Computed values

formula & space group & case & observed & method & remark & result \\
\hline
A15 Nb$_{3}$Sn & Pm-3n, No. 223 & Y$_\text{Nb}$, substituted fraction x = 1/24 & - & r2SCAN meta-GGA & - & density of states within about 0.4 eV of the Fermi energy 1.052 states/eV per atom \\
Hf3ZrN2 & P-3m1 & neutral Zr interstitial, 36-atom cell & - & r2SCAN meta-GGA & - & density of states within about 0.4 eV of the Fermi energy 0.496 states/eV per atom \\
hcp Ni & P6$_{3}$/mmc, No. 194 & - & Ni (Fm-3m): ordered moment = 0.62 μB (for Ni, neutron scattering) & r²SCAN-L & - & density of states within about 0.4 eV of the Fermi energy 1.595 states/eV per atom; spin polarization near the Fermi level -72.72 %; largest local spin magnetic moment μ$_{spin}$ 0.616 μ_B \\
trigonal NiCuSn$_{2}$ & P-3m1, No. 164 & Al$_\text{Sn}$, substituted fraction x = 1/18 & - & r2SCAN meta-GGA & - & density of states within about 0.4 eV of the Fermi energy 0.385 states/eV per atom \\
ZrNi2Si2 & I4/mmm & Ag substituting for Ni, 1 in 10 & - & mBEEF & - & density of states within about 0.4 eV of the Fermi energy 0.522 states/eV per atom \\
trigonal InAl$_{5}$P$_{3}$As$_{3}$ & P3m1, No. 156 & In$_\text{Al}$ (q = 0) (site 3 of 5), 36 atoms per supercell & - & HSE06 hybrid DFT & - & density of states within about 0.4 eV of the Fermi energy 0.177 states/eV per atom \\
orthorhombic HfZr$_{2}$Pt$_{3}$Al$_{3}$ & Amm2, No. 38 & - & - & HSE06 hybrid DFT & doubtful: the cells may differ in a second way, such as a distortion that only some of them made, so their differences needn't come from the stated change & density of states within about 0.4 eV of the Fermi energy 0.494 states/eV per atom \\
TaW2Mo & P4/mmm & Sc substituting for Ta, 1 in 8 & - & vdW-DF2 & - & density of states within about 0.4 eV of the Fermi energy 0.484 states/eV per atom \\
cubic BaTaO$_{3}$ & Pm-3m, No. 221 & - & - & HSE06 hybrid DFT & - & density of states within about 0.4 eV of the Fermi energy 0.201 states/eV per atom; arithmetic mean of the Voigt and Reuss shear moduli 98.43 GPa; Young's modulus (Voigt–Reuss–Hill average) 253.4 GPa; elastic tensor component C$_{11}$ 379.6 GPa; elastic tensor component C$_{12}$ 107.8 GPa; elastic tensor component C$_{44}$ 79.14 GPa \\
orthorhombic Ti$_{3}$Pd$_{4}$Al & Pmma, No. 51 & Vac$_\text{Ti}$ (q = 0) (site 3 of 3), 32 atoms per supercell & - & HSE06 hybrid DFT & - & density of states within about 0.4 eV of the Fermi energy 0.421 states/eV per atom; spin polarization near the Fermi level 23.73 %; total spin magnetic moment of the cell 9.916 μ_B; largest local spin magnetic moment μ$_{spin}$ 1.094 μ_B \\
tetragonal Ti$_{3}$Pt$_{5}$ & P4/mmm, No. 123 & Vac$_\text{Pt}$ (q = 0) (next to 2 Pt and 8 Ti), 32 atoms per supercell & - & TM & - & density of states within about 0.4 eV of the Fermi energy 0.560 states/eV per atom \\
Ca2Pt6Si3 & P31m & Sn substituting for Si, 1 in 9 & - & r²SCAN+D3(BJ)-ATM & - & density of states within about 0.4 eV of the Fermi energy 0.364 states/eV per atom \\